Computed values

intermetallic LiNbIrAl [P4$_2$22, tetragonal] was studied in SevenNet-0 (machine-learned potential), where its mean atomic volume equals 15.0 Å³ per atom.

Within hybrid DFT (HSE06), Cu$_4$ZnCdSn$_2$S$_8$ [C2, monoclinic] (-2% isotropic strain within the (001) plane) is found to have a mean atomic volume of 20.4 Å³ per atom.

Within MACE-MPA-0 (machine-learned potential), barium zincate (BaZnO$_2$) [P3$_1$21, trigonal] (under uniaxial strain of -1% in the [0001] direction) is found to have a mean atomic volume of 17.6 Å³ per atom. Experimentally, unstrained BaZnO2 (P3121) has a volume of 17.00 Å³/atom (diffraction).

Sc6Zn6SnPb2 [C2/m] (at 3 GPa) was studied in DFT (PBEsol), where its mean atomic volume equals 18.3 Å³ per atom.

Within Stillinger-Weber (force field), Cd$_6$S$_2$Se$_3$Te [Pm, monoclinic] (under uniaxial strain of +1.6% in the [001] direction) is found to have a mean atomic volume of 27.9 Å³ per atom.

C$_{18}$H$_{12}$ClN$_3$O$_3$ [P$\bar{1}$, triclinic] (at 2 gigapascals) was studied in r2SCAN+D3(BJ), where its mean atomic volume equals 8.9 Å³ per atom. In the lab, C18H12ClN3O3 (P-1) at ambient pressure shows a volume of 10.51 Å³/atom (293 K, diffraction).

Within hybrid DFT (HSE06), U$_2$PN$_2$ [P$\bar{3}$m1, trigonal] (remark: doubtful) is found to have a mean atomic volume of 16.5 Å³ per atom.

intermetallic AgCu$_5$ [R32, rhombohedral] was studied in PET-OMat-S (machine-learned potential), where its mean atomic volume equals 12.9 Å³ per atom.